DFT results

Within r2SCAN+rVV10, rhombohedral Rb3Tl3PuBr8 (R-3m) is found to have an E_hull of 97 meV per atom, a cohesive energy per atom of 3.18 eV/atom, a theoretical density of 4.85 g/cm3 and an E_form (SOC) of -1.447 eV/atom. rhombohedral Rb2TlGa3F12 (R-3m) was studied in HSE, where its theoretical direct band gap equals 6.12 eV, its theoretical fundamental gap including spin–orbit effects equals 5.92 eV and its theoretical SOC-corrected minimum direct gap equals 6.03 eV. Within r²SCAN, hexagonal Sc2Co3Zn (P63/mmc) is found to have a density of states at the Fermi level of 0.55 per eV per atom. Within r²SCAN, TaCuSi2 (P4/nmm) is found to have a 5d-projected electron count per Ta site in the occupied bands of 4.5, a mean energy of the filled tantalum 5d states measured from the Fermi level of -3.31 eV, a 3d-projected electron count per Cu site in the occupied bands of 9.7, a mean energy of the filled copper 3d states measured from the Fermi level of -4.35 eV, a 3p-projected electron count per Si site in the occupied bands of 2.9 and a mean energy of the filled silicon 3p states measured from the Fermi level of -4.66 eV. cubic copper(I) chloride (Fm-3m) was studied in r²SCAN, where its nearest-neighbour Cu–Cl distance equals 2.54 Å. Within r2SCAN+rVV10 shifted to the HSE06 gap, WMoTe3Se (P-6m2) is found to have a refractive index perpendicular to the c axis at 589 nm of 4.65 and a refractive index along the c axis at 589 nm of 3.98. Within r²SCAN, cubic ScCuAuIn (F-43m) is found to have a 450 nm reflectance of 44 %, a 550 nm reflectance of 51 %, a 633 nm reflectance of 60 % and a 650 nm reflectance of 62 %. Within r2SCAN+rVV10, monoclinic Tl3ScPa2Te6 (C2/m) is found to have a theoretical fundamental gap including spin–orbit effects of 0.00 eV. Within r²SCAN, hexagonal DyZnAl (P63/mmc) is found to have a lightness (L*) of 71, an a* of 6, a CIE 1976 b* coordinate of 10 and a CIELAB chroma C* of 11. Au4In2Si (P21/m) was studied in r²SCAN, where its ε_2^inter(3 eV) equals 9.3 and its ε_2^inter(5 eV) equals 4.7. orthorhombic BiSc2OsO8 (Cmmm) was studied in r²SCAN, where its E_hull equals 56 meV per atom, its cohesive energy per atom equals 5.66 eV/atom, its theoretical density equals 6.92 g/cm3 and its E_form (SOC) equals -2.194 eV/atom. tetragonal In2Te2Se (I41md) was studied in r2SCAN+rVV10, where its ab-plane hole mass equals 0.36 m0 and its hole effective mass along c equals 3.1 m0. Within r2SCAN+U, NaPu2F6 (I4/mmm) is found to have a formation energy from the elements of -3.75 eV/atom. hexagonal CaCo6Sb4 (P-6m2) was studied in r²SCAN, where its DOS at E_F with SOC equals 0.37 per eV per atom. Within r²SCAN, tetragonal Ba2MgRh4Sb3 (P-4m2) is found to have a ρλ figure of merit along the worst transport axis of 28.4 ×10⁻¹⁶ Ω m² and a degree of spin polarization of the current of 12 %. Within r²SCAN, U3Co3Sb4 (I-43d) is found to have a cell volume per atom of 20.6 A^3/atom. Within r²SCAN, trigonal Y2Pt4InAl (P-3m1) is found to have a 450 nm reflectance of 45 %, a 550 nm reflectance of 49 %, a 633 nm reflectance of 56 % and a 650 nm reflectance of 56 %. KV2(P2O7)2 (P-1) was studied in r2SCAN+U, where its formation energy from the elements equals -2.54 eV/atom. hexagonal Y3PdAl3Sn2 (P-62m) was studied in r²SCAN, where its modulus of rigidity equals 47.2 GPa, its Young's modulus (Y) equals 119 GPa, its Poisson's coefficient ν equals 0.26, its theoretical density equals 5.80 g/cm3, its hydrostatic bulk modulus equals 80.3 GPa and its universal anisotropy equals 0.85. Within r²SCAN, hexagonal ScRu6As4 (P-6m2) is found to have a 450 nm reflectance of 51 %, a 550 nm reflectance of 55 %, a 633 nm reflectance of 54 % and a 650 nm reflectance of 55 %. Measurements on HfTe5 (Cmcm) find a band gap of 0.03 eV (single crystal, Arrhenius fit of resistivity). Within HSE, orthorhombic hafnium pentatelluride (Cmcm) is found to have a theoretical electronic band gap of 0.00 eV. Within r²SCAN, orthorhombic YSc2Al2 (Cmcm) is found to have a ρλ figure of merit along the worst transport axis of 46.8 ×10⁻¹⁶ Ω m². Within HSE, FrK4I5 (Immm) is found to have a theoretical direct band gap of 4.80 eV, a theoretical fundamental gap including spin–orbit effects of 4.46 eV and a theoretical SOC-corrected minimum direct gap of 4.46 eV. orthorhombic Ca2ScAlSe5 (Cmc21) was studied in r²SCAN, where its mean Ca Bader volume equals 14.5 Å3, its mean Sc Bader volume equals 10.8 Å3, its mean Al Bader volume equals 5.9 Å3 and its mean Se Bader volume equals 34.4 Å3. Within r²SCAN, orthorhombic LiTlUS3 (Cmcm) is found to have a VB effective density of states at 300 K of 3e+20 cm⁻³, a spacing between the uppermost valence band and the next one of like spin of 0.00 eV and a depth of the opposite-spin valence-band top below the VBM of 1.17 eV. monoclinic Mn2SnF8 (C2/m) was studied in r2SCAN+U shifted to the HSE06 gap, where its direct absorption onset at α = 1 μm⁻¹ equals 4.61 eV, its theoretical onset energy in excess of the band gap E_g equals 0.61 eV, its direct absorption onset at α = 10 μm⁻¹ equals 5.78 eV, its 589 nm absorption coefficient due to k-conserving transitions equals 0.00 per μm and its ideal solar conversion efficiency of a 0.5 micron thick PV cell without phonon-assisted absorption equals 0.0 %. tetragonal BaLaGa (P4/nmm) was studied in r²SCAN, where its mean Ba Bader volume equals 35.3 Å3, its mean La Bader volume equals 29.2 Å3 and its mean Ga Bader volume equals 45.9 Å3. Within r2SCAN shifted to the HSE06 gap, orthorhombic potassium barium hexanitrocuprate(II) (Fmmm) is found to have a theoretical onset energy in excess of the band gap E_g of 0.07 eV, a direct absorption onset at α = 10 μm⁻¹ of 4.36 eV, a 589 nm absorption coefficient due to k-conserving transitions of 0.00 per μm and an ideal solar conversion efficiency of a 0.5 micron thick PV cell without phonon-assisted absorption of 4.1 %. Within r²SCAN, rhombohedral Sc4Rh2Zn (R-3m) is found to have a volume-normalised absorption cross-section of a small spherical particle in water over 400–700 nm of 18 μm²/μm³ and a volume-normalised absorption cross-section of a small spherical particle in water over 700–1350 nm of 6.6 μm²/μm³. orthorhombic Ca6CuGa5 (Cmmm) was studied in r²SCAN, where its mean Ca Bader volume equals 14.8 Å3, its mean Cu Bader volume equals 29.9 Å3 and its mean Ga Bader volume equals 33.7 Å3. monoclinic Rb2MnSc2Te6 (C2/m) was studied in HSE, where its theoretical energy gap for one spin direction equals 1.52 eV. La6BiSe4 (Cmcm) was studied in r2SCAN+rVV10, where its nearest-neighbour La–Se distance equals 2.95 Å and its nearest-neighbour La–Bi distance equals 3.26 Å.